## Ti₃HfCN₃ (R3m), V_Hf⁰, (0001)-oriented, in-plane biaxial strain of +4.5%, supercell size 32 atoms
vdW-DF-cx results
density of states within about 0.4 eV of the Fermi energy: 0.317 states/eV per atom

## PtPdTe₂Se₂ (Pm), V_Pt⁰, 24 atoms/cell
DFT-r2SCAN results
density of states within about 0.4 eV of the Fermi energy: 0.415 states/eV per atom

## Ti₆BSi₂ (P6̄2m)
DFT-PBEsol results
density of states within about 0.4 eV of the Fermi energy: 0.724 states/eV per atom

## In₂Ga₄P₃Sb₃ (Pmm2)
r2SCAN+D4 results
density of states within about 0.4 eV of the Fermi energy: 0.027 states/eV per atom

## W6Cr7 (R-3m)
DFT-r2SCAN results
density of states within about 0.4 eV of the Fermi energy: 0.972 states/eV per atom

## SnGe₁₅ (Cm)
DFT-r2SCAN results
density of states within about 0.4 eV of the Fermi energy: 0.049 states/eV per atom

## CsCl-type YCu
DFT-r2SCAN results
density of states within about 0.4 eV of the Fermi energy: 0.620 states/eV per atom
Hill shear modulus: 35.89 GPa
Hill Young's modulus E_H: 92.89 GPa
C11: 120.8 GPa
C12: 52.34 GPa
C44: 37.06 GPa
experiment: C11 = 113.4 GPa (300 K, experiment quoted from Morris et al. 2004), C12 = 48.4 GPa (300 K, experiment quoted from Morris et al. 2004), C44 = 32.3 GPa (300 K, experiment quoted from Morris et al. 2004)

## δ-MoN (P6₃mc), B_N (site 2 of 2), x_B = 4.17%
DFT-PBEsol results
density of states within about 0.4 eV of the Fermi energy: 0.433 states/eV per atom